DFT results

Within optB88-vdW, Ir2NiSn (P4/mmm) is found to have a calculated electronic band gap of 0.00 eV.
Within GFN1-xTB (tight binding), WMo3S2Se6 (P3m1) (remark: doubtful: it relaxed to a cell whose proportions differ from the given one's by over 8%) is found to have a calculated electronic band gap of 0.75 eV.
Within DFT (LDA), GeSi5 (C222) (biaxial ε∥ = +3%, (001) plane) (remark: doubtful: the gap is so narrow that the bands may be crossed or inverted) is found to have a calculated electronic band gap of 0.04 eV.
Within rev-vdW-DF2, SnSeTe (P1) (remark: doubtful: the gap is so narrow that the bands may be crossed or inverted) is found to have a calculated electronic band gap of 0.08 eV.
NbAs (I41md) (on the lattice of NbP) was studied in PBEsol0, where its calculated electronic band gap equals 0.00 eV. In experiments on unstrained NbAs (I41md), the band gap is 0 eV (metallic, no gap).
Within TM, Na2MnTeO6 (R3) (magnetic ordering: ferromagnetic) is found to have a calculated electronic band gap of 1.68 eV.
BeZnHg3Te5 (Pm) was studied in GW (G₀W₀@r2SCAN), where its calculated electronic band gap equals 0.75 eV.
Within hybrid DFT (HSE06), CaIrPb2 (Cmcm) is found to have a calculated electronic band gap of 0.00 eV.
Within hybrid DFT (HSE06), W4PtGaS8 (F-43m) is found to have a calculated electronic band gap of 0.00 eV.
CS14 (R-3m) (at p = 8 GPa) was studied in GW (G₀W₀@PBE), where its calculated electronic band gap equals 3.11 eV.
Mo4TiSSe9 (P3m1) was studied in hybrid DFT (HSE06), where its calculated electronic band gap equals 0.00 eV.
Mn2Hf2CSi2 (I4/mmm) (magnetic ordering: ferromagnetic) was studied in r2SCAN+SOC, where its calculated electronic band gap equals 0.00 eV.
Within r2SCAN+D3(BJ)-ATM, C5H11NO5 (Cc) (at 2 GPa) is found to have a calculated electronic band gap of 5.49 eV.
Ag3Zn6Ga2BO12 (I222) (+2.25% equibiaxial strain in (010), other strain components zero) was studied in DFT (r2SCAN), where its calculated electronic band gap equals 0.41 eV.
Within hybrid DFT (HSE06), TiGeO4 (I-4) is found to have a calculated electronic band gap of 6.21 eV.
V2Pt3Zn (P4/mmm) was studied in hybrid DFT (HSE06), where its calculated electronic band gap equals 0.00 eV.
C15H15N3O2 (P-1) (at p = 2 GPa) was studied in HISS, where its calculated electronic band gap equals 2.05 eV.
Mg5Zr4 (I4/mmm) (+2% biaxial strain in the (110) plane) was studied in hybrid DFT (HSE06), where its calculated electronic band gap equals 0.00 eV.
Within hybrid DFT (HSE06), ZnCdO4 (P2_1/c) is found to have a calculated electronic band gap of 3.81 eV.
Nb4GaC2 (R-3m) (-2% uniaxial strain along [11-20]) was studied in hybrid DFT (HSE06), where its calculated electronic band gap equals 0.00 eV.
Within MS2, NiAs-type TiTe is found to have a calculated electronic band gap of 0.00 eV.
KNiO6I (P312) (+2.4% uniaxial strain along [0001], other dimensions held) was studied in hybrid DFT (HSE06), where its calculated electronic band gap equals 3.25 eV.
Within rev-vdW-DF2, HfMo3Se2Te6 (P3m1) (+2.4% [0001] uniaxial strain, lateral dimensions fixed) is found to have a calculated electronic band gap of 0.00 eV.
Within r2SCAN+D3(BJ), In3Sb2As (I4/mmm) is found to have a calculated electronic band gap of 0.00 eV.